Task: estimate the r2SCAN result for TiW2 [Cmmm].
Answer: heat of formation -0.03 eV per atom

Task: estimate the PBEsol result for Al2CTe [R3m].
Answer: heat of formation 0.08 eV per atom

Task: estimate the PBEsol result for BaGa2Au3 [P-3m1].
Answer: heat of formation -0.49 eV per atom

Q: What does PBE give for Rh2CdPb2Ge [Fmm2]?
A: The heat of formation is -0.07 eV per atom.

Task: estimate the BLYP result for hexagonal Y2O3 [P-3m1].
Answer: heat of formation -3.74 eV per atom
As measured, Y2O3 (Ia-3) has a formation enthalpy of -1907 kJ/mol (298 K).

Task: estimate the PBEsol result for CoNi3Si8 [Pmmm].
Answer: heat of formation -0.51 eV per atom

Q: What does PBE+D3 give for Zn2SnSiN4 [Pc]?
A: The heat of formation is -0.50 eV per atom.

Task: estimate the optB88-vdW result for InGa2Al3As4P2 [P1] (remark: doubtful: it includes the strain energy of another functional's geometry).
Answer: heat of formation -0.47 eV per atom

Q: What does PBEsol give for MnCoSn2 [Fm-3m] (remark: not the ground state)?
A: The heat of formation is 0.21 eV per atom.

Q: What does MACE-MPA-0 (machine-learned potential) give for ThGeO4 [I4_1/amd]?
A: The heat of formation is -2.96 eV per atom.

Task: estimate the PBE+D3(BJ) result for HfCl4 [P2/c].
Answer: heat of formation -1.96 eV per atom
In the lab, it shows a formation enthalpy of -237 kcal/mol (298 K).

Task: estimate the PBE result for rutile HfO2 [P42/mnm].
Answer: heat of formation -3.43 eV per atom
Experimentally, HfO2 (P21/c) has a formation enthalpy of -1145 kJ/mol (298 K, Barin thermochemical tables).

Task: estimate the PBE result for Ga2AlSb3 [P3m1].
Answer: heat of formation -0.16 eV per atom

Q: What does PBE give for Ta3Hf4TiSi8 [Pmm2]?
A: The heat of formation is -0.37 eV per atom.

Task: estimate the PBEsol result for Ba2TiNbO6 [P4/mmm].
Answer: heat of formation -3.11 eV per atom

Task: estimate the PBEsol result for GaAlNAs [R3m].
Answer: heat of formation -0.36 eV per atom

Q: What does LDA give for BiSbS2Te [P2/m]?
A: The heat of formation is -0.22 eV per atom.

Task: estimate the PET-OMat-S (machine-learned potential) result for Co2Ag2Si3Ge [Pm].
Answer: heat of formation -0.07 eV per atom

Q: What does PBE+D4 give for Li3PS4 [I-42m]?
A: The heat of formation is -1.03 eV per atom.

Q: What does PBEsol give for NbFeCoSi [F-43m]?
A: The heat of formation is -0.45 eV per atom.

Q: What does MACE-MPA-0 (machine-learned potential) give for Cs4IrCuC4 [P-3m1]?
A: The heat of formation is 0.11 eV per atom.

Task: estimate the PBE+D3 result for K4ZnP2 [R-3m] (remark: doubtful: it includes the strain energy of another functional's geometry).
Answer: heat of formation -0.44 eV per atom

Task: estimate the PBEsol+D3(BJ) result for SrB4S7 [Pmn21] (remark: doubtful: it includes the strain energy of another functional's geometry).
Answer: heat of formation -0.93 eV per atom

Task: estimate the PBEsol result for HfTa2C3 [P-3m1].
Answer: heat of formation -0.82 eV per atom